DFT results

compound  symmetry  case  functional  remark  result  experiment
C$_{10}$H$_8$BrNO$_2$S  P-1, #2  -  rVV10  -  G$_{VRH}$ 4.06 GPa; VRH Young's modulus 10.92 GPa; polycrystalline Poisson's ratio ν (Hill average) 0.344  -
Ba3ZnN2O  P4/mmm  -  r²SCAN  -  computed lowest direct bandgap 0.681 eV  -
cubic BaTiO3  Pm-3m  at 12 GPa  r²SCAN  -  volume 12.1 A^3/atom  BaTiO3 (Pm-3m) at ambient pressure: volume 12.87 Å³/atom (diffraction)
Sr$_2$Y$_2$O$_4$IBr  P4mm, #99  -  BEEF-vdW  doubtful: it includes the strain energy of another functional's geometry  formation energy -2.94 eV atom⁻¹  -
PbHgS2  P4/mmm  -  r²SCAN  -  D(E) averaged from about 0.2 eV below to about 0.2 eV above E$_F$ 0.284 states/eV per atom  -
InCrBF$_6$  P1, #1  uud spin arrangement  GGA-PBEsol  -  total magnetic moment per atom 0.15 μB per atom  -
MnAg3  I4/mmm  -  MACE-MPA-0 (machine-learned potential)  not the ground state  formation energy 0.15 eV atom⁻¹  -
CdY2Cu2  P4/mbm  -  r²SCAN  -  D(E) averaged from about 0.2 eV below to about 0.2 eV above E$_F$ 0.844 states/eV per atom  -
Y2C  R-3m  -  GGA-PBEsol  -  B$_0$ 63 GPa  -
La$_4$In$_3$  R-3, #148  -  optB88-vdW  -  volume 32.2 A^3/atom  -
FeAlGe  I4mm, #107  -  r²SCAN  -  calculated density 6.627 g/cm^3; nearest-neighbor distance averaged over all atoms 2.509 Å; lattice parameter along the a axis 3.154 Å; length of lattice vector c 7.829 Å; minimum distance from Fe to any other atom 2.534 Å  -
L12 PtNi$_3$  Pm-3m, #221  +3% [110] uniaxial strain, lateral dimensions fixed  PBEsol+DMFT  -  largest persistent d-electron local moment in the paramagnet 0.344 μ_B; maximum equal-time d-shell moment 1.058 μ_B; m*/m$_{band}$ 2.048  -
RuPd3Pt2Si3  Amm2  -  PBEsol+SOC  -  D(E) averaged from about 0.2 eV below to about 0.2 eV above E$_F$ 0.517 states/eV per atom  -
Ga$_2$SeTe$_2$  R3m, #160  -  r²SCAN+rVV10  -  formation energy -0.29 eV atom⁻¹  -
Au$_2$HgSiSSe$_3$  Cm, #8  -  PET-MAD-S 1.6 (machine-learned potential)  -  B$_0$ 23 GPa  -
NbSn$_2$S$_6$  C2/m, #12  with the lattice vectors of VSn$_2$S$_6$  r²SCAN+D3(BJ)  -  nearest-neighbor distance averaged over all atoms 2.494 Å; Nb-site bond length averaged over the 6 nearest neighbours 2.481 Å  -